First-principles data

TiMoS4 in P-6m2 by GFN1-xTB (tight binding) (remark: doubtful: it relaxed to a cell whose proportions differ from the given one's by over 8%) -> mean atomic volume 17.6 Å³ per atom
Li2PdP2O7 in Imma by PBE -> formation energy per atom -1.98 eV/atom
FeCoPtNi in Pm, no. 6, uniaxial [100] strain of -0.75% by PET-OMat-S (machine-learned potential) -> mean atomic volume 12.4 Å³ per atom
ordered Ba0.5Sr0.5Hf0.5Ti0.5O3 in Cm, no. 8, uniaxial [001] strain of +2% by r2SCAN -> electron effective mass 0.72 m_0
InAlNAs in Pmm2, no. 25 by PBEsol -> mass density 5.287 g/cm³, average nearest-neighbor distance 2.138 angstrom, a-axis lattice constant 3.429 angstrom, lattice parameter b 3.920 angstrom, c-axis lattice parameter 5.391 angstrom, average nearest-neighbor distance at the 4-coordinate N site 2.092 angstrom
YSc2GaN4 in C2/m, no. 12 by PBEsol -> average nearest-neighbor distance at the 6-coordinate Ga site 2.250 angstrom
rutile-type manganese(II) fluoride, under biaxial strain of +3.6% in the (001) plane, other dimensions fixed by PW91 (remark: not the ground state) -> largest atomic spin magnetic moment 4.717 Bohr magnetons, E_strained − E_unstrained 19.24 meV per atom, mean in-plane stress (negative in compression) 5.824 GPa [measured: unstrained MnF2 (rutile, P42/mnm): ordered moment = 4.98 μB (for Mn, extrapolated to 0 K)]
PbZrO3 in P4mm by LDA -> mean atomic volume 13.9 Å³ per atom [measured: PbZrO3 (Pbam): volume = 14.27 Å³/atom (100 K, diffraction)]